Calculated properties

## BaPdO3 (C2/m)
vdW-DF results
atomic volume: 15.9 Å³ per atom

## ScNi4Cu (F-43m), 6 GPa
PBEsol results
lowest zone-centre optic mode frequency (negative when imaginary): 117.1 cm^-1

## Zr4CdGa (I422), +2% uniaxial deformation along [110]
MACE-MPA-0 (machine-learned potential) results
strain energy per atom: 1.836 meV/atom
σ_uniaxial (tensile > 0): 1.359 GPa

## α-PbO2-type SnO2 (Pbcn), +3.6% shear strain between [010] and [100]
rev-vdW-DF2 results
calculated band gap: 0.74 eV
experiment: SnO2 (Pbcn): band gap 3.74 eV (film, optical transmission)